{"formula": "Ge2H12B2N2", "sg": "P21/c", "case": "at 2 GPa", "xc": "evGW0@PBEsol", "theoretical bandgap [eV]": 5.71}
{"formula": "Cr2NiB2", "sg": "Immm", "xc": "vdW-DF-cx", "N(E) within ~0.2 eV of EF [states/eV per atom]": 0.570}
{"formula": "KAgHgS2", "sg": "C2/m", "case": "+3% biaxial strain in the (010) plane", "xc": "DFT (r2SCAN)", "remark": "doubtful", "hole conductivity effective mass (directional harmonic mean) [mₑ]": 0.356}
{"formula": "Ga4SbAs3", "sg": "Cmc21", "xc": "DFT (PBEsol)", "E_form [eV atom⁻¹]": -0.23}
{"formula": "In4GaSb4As", "sg": "I-4m2", "xc": "MACE-MPA-0 (machine-learned potential)", "remark": "without LO-TO splitting", "highest optical phonon frequency at Γ [1/cm]": 195}
{"formula": "C4H8N3O4P", "sg": "P1", "case": "at 4.5 GPa", "xc": "r²SCAN+D3(BJ)", "volume [A^3/atom]": 7.8, "measured": "C4H8N3O4P (P1) at ambient pressure: volume = 9.61 Å³/atom (293 K, diffraction)"}
{"formula": "Na2Cs4SbP", "sg": "P-6m2", "xc": "DFT (r2SCAN)", "remark": "doubtful", "hole conductivity effective mass (directional harmonic mean) [mₑ]": 2.688}
{"formula": "cubic ScK3F6", "xc": "WC", "E_form [eV atom⁻¹]": -3.43}
{"formula": "titanium(II) sulfide (TiS)", "sg": "P-6m2", "case": "+0.8% biaxial strain in the (11-20) plane", "xc": "DFT (LDA)", "N(E) within ~0.2 eV of EF [states/eV per atom]": 0.212, "mean Fermi speed [10⁵ m/s]": 2.040}
{"formula": "IrCr5", "sg": "P4/mmm", "xc": "AM05", "remark": "doubtful: the smearing may have much effect on the result", "largest on-site spin moment [Bohr magnetons]": 0.002}
{"formula": "monoclinic yttria", "sg": "C2/m", "xc": "DFT (PBEsol)", "remark": "doubtful", "hole conductivity effective mass (directional harmonic mean) [mₑ]": 1.275}
{"formula": "C16H28N2O2Zn", "sg": "C2", "xc": "RS-DDH", "remark": "doubtful: the k-mesh, or the interpolation on it, may be too coarse", "theoretical bandgap [eV]": 6.08}
{"formula": "Mo10B4AsP", "sg": "I422", "case": "-2% uniaxial strain along [100]", "xc": "PET-OMAD-S (machine-learned potential)", "volume [A^3/atom]": 12.3}
{"formula": "Sn2PbBaO6", "sg": "Amm2", "case": "+1% biaxial strain in the (001) plane, other dimensions held", "xc": "DFT (r2SCAN)", "remark": "doubtful", "hole conductivity effective mass (directional harmonic mean) [mₑ]": 1.348}
{"formula": "SnSeO", "sg": "P31", "case": "+0.5% biaxial strain in the (0001) plane", "xc": "hybrid DFT (HSE06)", "theoretical bandgap [eV]": 2.06}
{"formula": "Pt6TiZn", "sg": "P4/mmm", "xc": "DFT (r2SCAN)", "volume [A^3/atom]": 14.9}